Simulation summary

As2Zr (Pnma)
functional: PBEsol
atomic volume: 19 Å3/atom
experiment: volume = 18.87 Å³/atom (diffraction)

FeGaMnPt (110) (F-43m), 8.5 Å slab
functional: PBEsol
N(E) within ~0.2 eV of EF: 1.104 states/eV per atom
spin polarization near the Fermi level: -55.30 %
highest spin magnetic moment among all atomic sites: 3.855 μ_B

Ag3Pt (111) (Pm-3m), 6.9 Å slab
functional: PET-OMat-S (machine-learned potential)
surface energy: 0.9 J m⁻²

ordered Hf1.5Zr0.5O2STe (P1)
functional: LDA
formation energy per atom: -2.5 eV atom⁻¹

Mn2FeSSe2 (P3m1)
functional: WC
N(E) within ~0.4 eV of EF: 0.742 states/eV per atom
spin polarization near the Fermi level: -15.87 %
highest spin magnetic moment among all atomic sites: 4.194 μ_B

Fe2NNiO (110) (I4mm), 4.0 Å slab
functional: PBE
WF: 4.4 eV

rutile O2V (001), 4.2 Å slab
functional: WC
WF: 4.6 eV
experiment: O2V (P21/c): work function = 4.81 eV

Al4CuRu (I422)
functional: PET-OMat-S (machine-learned potential)
atomic volume: 16 Å3/atom

rock-salt CaSe (Fm-3m)
functional: r2SCAN
unit cell dimension a: 5.943 Å
experiment: a = 5.91 Å (rocksalt)

B2Co3Y (P6/mmm), neutral antisite Co on the B sublattice (Co_B), 36-atom simulation cell
functional: SCAN
N(E) within ~0.4 eV of EF: 0.526 states/eV per atom
spin polarization near the Fermi level: -27.44 %
net spin magnetisation per cell: 7.383 μ_B
highest spin magnetic moment among all atomic sites: 1.985 μ_B

CGe2Sn3 (P3m1), Sn-site Sb (Sb_Sn) (next to 4 Ge), site fraction 1/12
functional: optB88-vdW
remark: doubtful: it includes the strain energy of another functional's geometry
substitution energy: 0.3 eV

CGe2Si3 (100) (Imm2), 7.2 Å slab
functional: MS2
surface energy: 1.2 J m⁻²

SnSi5 (P21/m)
functional: WC
remark: doubtful: the gap is so narrow that the bands may be inverted
electron effective mass: 0.26 m₀

C3HfNbTa (010) (Imm2), 9.0 Å slab
functional: r2SCAN+rVV10
N(E) within ~0.2 eV of EF: 0.226 states/eV per atom

Al2CoIr (110) (Fm-3m), 8.3 Å slab
functional: PBEsol
calculated band gap: 0.0 eV

BrPTi (P3m1), 2D slab, number of layers: 5
functional: LDA
remark: doubtful
E_vac − E_CBM: 4.3 eV

ordered Ge0.5Si0.5O2 (C2)
functional: PBE
formation energy per atom: -2.1 eV atom⁻¹

CGe2Si4Sn (P3m1)
functional: rSCAN
N(E) within ~0.4 eV of EF: 0.168 states/eV per atom

cubic O3SrTi (Pm-3m), Sr-site La (La_Sr), site fraction 1/8
functional: LAK
remark: doubtful: it includes the strain energy of another functional's geometry
substitution energy: -0.9 eV

C3GeSi3Sn (P3m1), C-site N (N_C) (next to 3 Si and 1 Sn), with 8.33% nitrogen
functional: PBEsol
N(E) within ~0.4 eV of EF: 0.210 states/eV per atom

Ag (R-3m), substitutional Au atom (Au_Ag) (site 1 of 2), with 16.7% gold
functional: r2SCAN
N(E) within ~0.4 eV of EF: 0.261 states/eV per atom

AuPt (10-10) (R-3m), 6.5 Å slab
functional: PBEsol
WF: 5.6 eV

Ag4Li3Zn (Im-3m)
functional: r2SCAN
formation energy per atom: -0.2 eV atom⁻¹

ordered CsCl0.5Br0.5 (P4/mmm), Cl-site Se (Se_Cl), site fraction 1/8
functional: MACE-MPA-0 (machine-learned potential)
substitution energy: 2.9 eV